Compound	Space group	System	Functional	Remark	Result	experiment
PbTaF₇	P2₁/m, #11	-	r2SCAN shifted to the HSE06 gap+SOC	-	threshold energy for direct absorption of 1 per micrometer 6.75 eV; calculated onset energy in excess of the band gap E_g 0.33 eV; threshold energy for direct absorption of 10 per micrometer 6.75 eV; linear absorption coefficient (direct transitions, 589 nm) 0.00 per μm; ideal solar cell efficiency for a 0.5 μm thick absorber with direct absorption only 0.0 %	-
ScNiIn	P-62m, #189	-	DFT-r2SCAN	-	indium 5p occupation number per atom 2.6; occupied In 5p band center relative to the Fermi level -2.65 eV	-
Sr6RhPd	Amm2	-	r2SCAN+rVV10	-	CIE L* 78; a* -1; yellowness (b*) 4; colour coordinate C* (CIELAB) 4	-
Y₂Mg₁₇	R-3m, #166	-	DFT-r2SCAN	-	elastic tensor component C11 85.7 GPa; elastic tensor component C12 22.8 GPa; elastic tensor component C13 17.2 GPa; elastic tensor component C33 85.5 GPa; elastic tensor component C44 29.2 GPa; elastic tensor component C14 -2.3 GPa	-
Ag₄ZnGa	Pmm2, #25	-	DFT-r2SCAN	-	electric field gradient (EFG) V_zz at zinc nuclei 3.02 ×10²¹ V/m²; Zn quadrupolar asymmetry parameter η_Q 0.15; unsigned quadrupole coupling constant (QCC) of Zn 8.91 MHz; highest zero-field quadrupole resonance frequency of the Zn nuclei 2.66 MHz; electric field gradient (EFG) V_zz at gallium nuclei 4.37 ×10²¹ V/m²; Ga quadrupolar asymmetry parameter η_Q 0.23	-
Tl₂Ce₂US₆	C2/m, #12	-	r2SCAN+rVV10	-	formation energy per atom -1.67 eV per atom	-
Y₃ZnIn₂	P-3m1, #164	-	DFT-r2SCAN	-	worst-axis resistivity scaling figure of merit ρ_0 × λ 26.0 ×10⁻¹⁶ Ω m²	-
ZrCu₈In₃	R3m, #160	-	DFT-r2SCAN	metallic, and in good metals electrons carry most of the heat	Pugh's ratio B/G 2.42; speed of longitudinal sound waves 4.73 km s⁻¹; shear wave velocity 2.44 km s⁻¹; mean acoustic wave velocity 2.74 km s⁻¹; θ_Debye 333 K; amorphous limit of the lattice thermal conductivity 0.90 W/m-K	-
NaScNb(PO₄)₃	R3c, #161	-	DFT-r2SCAN	-	electric field gradient (EFG) V_zz at phosphorus nuclei -3.79 ×10²¹ V/m²; P quadrupolar asymmetry parameter η_Q 0.67	-
CsVOF3	Pbam	-	r2SCAN+U	-	incompressibility 33 GPa	-
La2Au4SnGe3	P-4m2	-	DFT-r2SCAN	-	tin 5s occupation number per atom 1.5; occupied Sn 5s band center relative to the Fermi level -7.59 eV; tin 5p occupation number per atom 2.7; occupied Sn 5p band center relative to the Fermi level -3.60 eV; germanium 4s occupation number per atom 1.5; occupied Ge 4s band center relative to the Fermi level -8.75 eV	-
EuTi(PO4)2	C2	-	DFT-r2SCAN	-	magnetization M 0.58 Bohr magnetons per atom	-
TlSr2IO6	R3	-	DFT-r2SCAN	-	effective mass of electrons 1.10 m_0	-
MgMnPtO6	P-31c	-	DFT-r2SCAN	-	calculated E_g^SOC 0.00 eV	-
C₆H₁₂ClCuNO₅	Cc, #9	-	r2SCAN+rVV10	-	incompressibility 26 GPa	-
Ra₂UHfO₆	Fm-3m, #225	-	r2SCAN+U	-	formation energy per atom -3.52 eV per atom	-
Ba₂YInTe₅	Cmc2₁, #36	-	r2SCAN+rVV10	-	effective mass of holes in the b direction 0.44 m_0; a-axis hole mass m_h,a 1.5 m_0; hole effective mass along the c axis 1.8 m_0	-
Hf₆IrSb₂	P-62m, #189	-	DFT-r2SCAN	-	reflectance at 450 nm 51 %; reflectance at 550 nm 52 %; reflectance at 633 nm 56 %; reflectance at 650 nm 56 %	-
Y2AuO4	I4/mmm	-	DFT-r2SCAN	-	elastic tensor component C11 343 GPa; elastic tensor component C12 192 GPa; elastic tensor component C13 40.7 GPa; elastic tensor component C33 211 GPa; elastic tensor component C44 -0.8 GPa; elastic tensor component C66 104 GPa	-
C₉H₅ClFNO₂S	P2₁/c, #14	-	r2SCAN+rVV10	-	carbon 2p occupation number per atom 2.8; occupied C 2p band center relative to the valence band maximum -5.14 eV; hydrogen 1s occupation number per atom 0.7; occupied H 1s band center relative to the valence band maximum -5.88 eV; oxygen 2p occupation number per atom 4.7; occupied O 2p band center relative to the valence band maximum -3.91 eV	-
Sc₄InGeN₂	P-6m2, #187	-	DFT-r2SCAN	-	modulus of elasticity in shear 81.4 GPa; E 199 GPa; Poisson's ratio ν 0.22; calculated density 5.06 g/cc; bulk modulus B 119 GPa; elastic anisotropy (universal index) 0.01	-
Li₂AcAlO₄	I-42m, #121	-	DFT-r2SCAN	-	oxygen 2p occupation number per atom 5.1; occupied O 2p band center relative to the valence band maximum -1.59 eV	-
NaCuHf₂Se₅	Cmcm, #63	-	DFT-r2SCAN	-	average QTAIM atomic volume of Na 10.1 Å^3; average QTAIM atomic volume of Cu 13.6 Å^3; average QTAIM atomic volume of Hf 13.1 Å^3; average QTAIM atomic volume of Se 32.7 Å^3	-
Mn₃PSe₈	R-3m, #166	-	r2SCAN+rVV10	-	fractional change in magnetic moment per fractional change in volume 0.36; bulk modulus B 28.8 GPa	-
Y₄SnCBi	Cmcm, #63	119Sn Mössbauer spectroscopy	DFT-r2SCAN	-	chemical isomer shift of tin relative to SnO₂ or CaSnO₃ 1.73 mm/s; ΔE_Q(Sn) 0.55 mm/s; electric field gradient (EFG) V_zz at tin nuclei -6.64 ×10²¹ V/m²; Sn quadrupolar asymmetry parameter η_Q 0.04	-
RbYbSb	P4/nmm, #129	-	r2SCAN+rVV10 shifted to the HSE06 gap	-	refractive index extrapolated to infinite wavelength 2.46; optical dielectric constant 6.07; refractive index at 589 nm 2.90; static electronic birefringence 0.109; birefringence (λ = 589 nm) 0.207; threshold energy for direct absorption of 1 per micrometer 1.91 eV	-
ZrRh₂Pd	P4/mmm, #123	-	DFT-r2SCAN	-	electric field gradient (EFG) V_zz at palladium nuclei -4.70 ×10²¹ V/m²; Pd quadrupolar asymmetry parameter η_Q 0.00; unsigned quadrupole coupling constant (QCC) of Pd 75.1 MHz; highest zero-field quadrupole resonance frequency of the Pd nuclei 22.5 MHz	-
olivine-type Cd₂GeO₄	-	-	DFT-r2SCAN	-	cell volume per atom 13.8 Å³ per atom	volume = 13.54 Å³/atom (diffraction)
RbNa₂B₆O₁₀Cl	P2₁2₁2₁, #19	-	DFT-r2SCAN	-	electric field gradient (EFG) V_zz at rubidium nuclei -4.29 ×10²¹ V/m²; Rb quadrupolar asymmetry parameter η_Q 0.68; unsigned quadrupole coupling constant (QCC) of Rb 13.9 MHz; highest zero-field quadrupole resonance frequency of the Rb nuclei 7.45 MHz; electric field gradient (EFG) V_zz at chlorine nuclei -1.16 ×10²¹ V/m²; Cl quadrupolar asymmetry parameter η_Q 0.71	-
Sr₂AuZn₄Si₃	P-4m2, #115	-	DFT-r2SCAN	-	Drude plasma frequency 4.42 eV; rms band velocity at the Fermi level 7.44 ×10⁵ m/s; ρ·λ 19.9 ×10⁻¹⁶ Ω m²; minimum plasma frequency 2.65 eV; maximum plasma energy ħω_p 5.08 eV; ρλ product along the best axis 15.2 ×10⁻¹⁶ Ω m²	-
Nb₄BTe₅	C2/m, #12	-	DFT-r2SCAN	-	electric field gradient (EFG) V_zz at boron nuclei -0.41 ×10²¹ V/m²; B quadrupolar asymmetry parameter η_Q 0.46; unsigned quadrupole coupling constant (QCC) of B 0.402 MHz; highest zero-field quadrupole resonance frequency of the B nuclei 0.208 MHz	-
MgRu₂Si₂	P4/mbm, #127	-	DFT-r2SCAN	-	calculated band gap 0.00 eV	-